Crystal	Space group	System	Method	Volume [Å³ per atom]	measured
K2LiCoH6	Fm-3m	-	PBEsol	10.9	-
LiFeCl3	Fddd	-	r²SCAN+rVV10	19.4	-
Sr4MnTe5	R-3m	-	r²SCAN	36.9	-
VI2	Pnma	-	r²SCAN	32.6	-
2H-Ge0.5Si0.5	-	-	r²SCAN	21.3	-
LiSr2AuP2	Pmma	-	r²SCAN+rVV10	22.3	-
BaGe	P212121	-	PBE	33.0	BaGe (Cmcm): volume = 32.45 Å³/atom (diffraction)
CaPdO3	R-3	-	r²SCAN+rVV10	12.4	-
Ba(OH)Cl·2H2O	P4/nmm	-	r²SCAN	11.8	-
delta′-Ti2N	-	-	r²SCAN	12.6	volume = 12.58 Å³/atom (diffraction)
UCoC2	P4/nmm	-	r²SCAN	11.0	-
RbGaH2	I41/amd	-	r²SCAN	19.4	RbGaH2 (Pnma): volume = 19.94 Å³/atom (298 K, diffraction)
Rb3AuC4	R-3m	-	r²SCAN	27.4	-
PbMg2F6	P4/mmm	-	HSE06	13.8	-
Ra2YBiO6	Fm-3m	-	r²SCAN	16.4	-
LiHCO3	Cc	-	HSE06	9.7	-
SmPdAs	P-62m	-	PBE	20.4	-
ScRu2Ga	Fm-3m	-	PBE	15.1	-
BiOF	P42/m	-	HSE06	18.8	BiOF (P4/nmm): volume = 14.66 Å³/atom (diffraction)
HgSi2S5	I-4	-	PBE	45.4	-
MnSi	Pm-3m	-	PBE	10.9	MnSi (P213): volume = 11.82 Å³/atom (diffraction)
Ba2BiO3I	R-3	-	r²SCAN+rVV10	27.0	-
Lu2Ni2Pb	P4/mbm	nonmagnetic calculation	r²SCAN	19.1	-
Ca3InN3	P63/m	-	r²SCAN	17.2	-